CuGeNbSi (space group P4/nmm) was studied in DFT-r2SCAN (remark: metallic, and in good metals electrons carry most of the heat), where its Pugh ratio (K/G) equals 1.65, its speed of longitudinal sound waves equals 6.34 km s⁻¹, its transverse wave speed c_T equals 3.67 km s⁻¹, its mean sound speed equals 4.07 km s⁻¹, its Debye temperature equals 497 K and its theoretical minimum κ_L equals 1.3 W/mK.
Within r2SCAN+rVV10, NaS₆UY₂ (space group R3) is found to have an in-plane electron effective mass m*_ab of 11 m₀ and an electron effective mass along the c axis of 4.7 m₀.
Within r2SCAN+U, BaO₁₆Ti₈ (space group P1̄) is found to have a magnetization M of 0.00 μ_B/atom.
La2Au2SnGe (space group P3m1) was studied in DFT-r2SCAN, where its N_5d(E_F) of La in states/(eV·La atom) equals 0.30, its N_4f(E_F) of La in states/(eV·La atom) equals 0.026, its N_5d(E_F) of Au in states/(eV·Au atom) equals 0.019, its N_5s(E_F) of Sn in states/(eV·Sn atom) equals 0.003, its N_5p(E_F) of Sn in states/(eV·Sn atom) equals 0.056 and its N_4s(E_F) of Ge in states/(eV·Ge atom) equals 0.007.
Within r2SCAN+U, La₂MgNiO₆ (space group R3̄) is found to have a number of electrons in occupied 2p states per O atom of 4.9 and an occupied O 2p band center relative to the valence band maximum of -2.01 eV.
C4H4N2 (space group Pna21) was studied in r2SCAN+rVV10, where its volume per atom equals 9.5 Å3/atom. In experiments on it, the volume is 10.38 Å³/atom (210 K, diffraction).
Ag₂HgNpO₆ (space group P1̄) was studied in DFT-r2SCAN, where its ΔE to next VB (same spin) equals 0.09 eV.
Within DFT-r2SCAN, N₆Pm₃PrSm₂ (space group C2/m) is found to have a minimum Pm–N interatomic distance of 2.52 Å, a minimum Sm–N interatomic distance of 2.54 Å and a minimum Pr–N interatomic distance of 2.58 Å.
Within r2SCAN + SOC, Ba5As2O2 (space group Fmmm) is found to have a magnitude of the valence-band spin splitting of 0.00 meV, a k-linear spin-splitting coefficient of the valence band of 0.00 eV Å, a conduction-band spin splitting Δ_c of 0.00 meV and a k-linear conduction-band spin-splitting coefficient of 0.00 eV Å.
Within DFT-r2SCAN, Li₂Na₄O₅Sn (space group I4mm) is found to have a basal-plane hole effective mass of 2.5 m₀ and a hole effective mass along c of 8.7 m₀.
Within DFT-r2SCAN, InIrMg₃ (space group P2₁/m) is found to have a shear modulus G of 26.7 GPa, a modulus of elasticity of 71.7 GPa, a Poisson's ratio of 0.34, a density of 6.87 g/cm3, a bulk modulus of 72.2 GPa and a universal anisotropy factor A_U of 1.8.
CoO₆RhSr₂ (space group C2/m) was studied in r2SCAN+U, where its minimum Co–O interatomic distance equals 1.89 Å, its minimum Rh–O interatomic distance equals 1.93 Å and its minimum Sr–O interatomic distance equals 2.59 Å.
BaNi₅ (space group P6/mmm) was studied in DFT-r2SCAN, where its number of electrons in occupied 5p states per Ba atom equals 5.9, its Ba 5p-band center vs. E_F (occupied states) equals -12.76 eV, its number of electrons in occupied 3d states per Ni atom equals 8.9 and its Ni 3d-band center vs. E_F (occupied states) equals -1.73 eV.
Within DFT-r2SCAN, AuMg₂Pd₅ (space group Pbam) is found to have a minimum Mg–Pd interatomic distance of 2.75 Å and a minimum Pd–Au interatomic distance of 2.79 Å.
IrNiV₆ (space group Pm3̄) was studied in DFT-r2SCAN, where its mean V Bader volume equals 10.9 Å³, its mean Ni Bader volume equals 16.1 Å³ and its mean Ir Bader volume equals 22.3 Å³.
Within DFT-r2SCAN, ZrTi2As (space group Cmcm) is found to have a stiffness coefficient c44 of 78.4 GPa, a stiffness coefficient c55 of 84.8 GPa and a stiffness coefficient c66 of 86.5 GPa.